CHGNet 0.3.0 (machine-learned potential) predicts that ZnLaScO<sub>4</sub> (I4mm) has a cell volume per atom of 12.9 Å3/atom.
DFT-PBEsol gives MoWO<sub>5</sub> (Fmm2) a cell volume per atom of 17.6 Å3/atom.
DFT-PBE gives delta-HfN (at a pressure of 3 GPa) a cell volume per atom of 11.5 Å3/atom. Experimentally, HfN (Fm-3m) at ambient pressure has a volume of 11.53 Å³/atom (diffraction).
DFT-PBE predicts that ordered Rb<sub>0.5</sub>Li<sub>0.5</sub>TaO<sub>3</sub> (Amm2) has a cell volume per atom of 13.1 Å3/atom.
DFT-PBEsol gives TiWO4 (I-4m2) a cell volume per atom of 10.8 Å3/atom.
MACE-MPA-0 (machine-learned potential) predicts that Pd<sub>3</sub>Ag (Cmmm) has a cell volume per atom of 16.0 Å3/atom.
PET-MAD-S 1.6 (machine-learned potential) predicts that Hg2STe (P3m1) (-2% biaxial strain in the (0001) plane) has a cell volume per atom of 30.0 Å3/atom.
PET-OMat-S (machine-learned potential) predicts that ordered Sn<sub>0.5</sub>Si<sub>0.5</sub>O<sub>2</sub> (P2<sub>1</sub>) (at a pressure of 7.5 GPa) has a cell volume per atom of 12.0 Å3/atom.
DFT-PBE gives Pt8Ge3Si5 (Pm) (+1% biaxial strain in the (001) plane) a cell volume per atom of 16.1 Å3/atom.
PET-MAD-S 1.6 (machine-learned potential) predicts that ordered Ta<sub>0.5</sub>Nb<sub>0.5</sub>N (Imm2) has a cell volume per atom of 10.9 Å3/atom.
DFT-r2SCAN gives NaLaW<sub>2</sub>O<sub>8</sub> (I-4) a cell volume per atom of 13.8 Å3/atom.
MACE-MPA-0 (machine-learned potential) gives ordered Hf<sub>0.25</sub>Zr<sub>0.5</sub>Ti<sub>0.25</sub>O<sub>2</sub> (Amm2) a cell volume per atom of 11.3 Å3/atom.